Calculated properties

orthorhombic lithium nickel phosphate (Imma) by r2SCAN+U => V/N 8.8 Å³ per atom; vs experiment: LiNiPO4 (Pnma): volume 9.81 Å³/atom (diffraction)
tetragonal CeFe3Rh12 (P4/mmm) by r²SCAN => density 11.24 g/cm^3, cohesive energy 5.42 eV atom⁻¹, D(E$_{F}$) 0.865 per eV per atom
Na2PbCl4 (I4/mmm) by r²SCAN => formation energy per atom -1.75 eV atom⁻¹
NaCuF6 (R-3) by r²SCAN => formation energy per atom -1.55 eV atom⁻¹
tetragonal BaO$_{4}$SnSr (I4mm) by r²SCAN => V/N 15.7 Å³ per atom
monoclinic GeMn$_{2}$O$_{6}$ (P2$_{1}$) by r²SCAN => density 5.56 g/cm^3, energy above the lowest-energy combination of other phases 4 meV atom⁻¹, cohesive energy 4.98 eV atom⁻¹
tetragonal Fe$_{2}$MnNi$_{4}$Sb$_{4}$ (P$\bar{4}$2m) by r²SCAN => formation energy per atom -0.14 eV atom⁻¹
TlCuAu2S2 (P-31m) by DD-r2SCANH with spin-orbit coupling => calculated E$_{g}$ 1.59 eV
tetragonal CrGeO$_{4}$ (I4$_{1}$/a) by r2SCAN+U => formation energy per atom -1.97 eV atom⁻¹
CsPrCdTe3 (Cmcm) by r2SCAN+rVV10 (remark: 4f moments left out) => total magnetic moment per atom 0.00 μ_B/atom
cubic La$_{3}$Tl (Pm$\bar{3}$m), spin polarisation off by r²SCAN => K$_{0}$ 40 GPa
Li2AgO2 (C2/m) by r²SCAN => V/N 10.4 Å³ per atom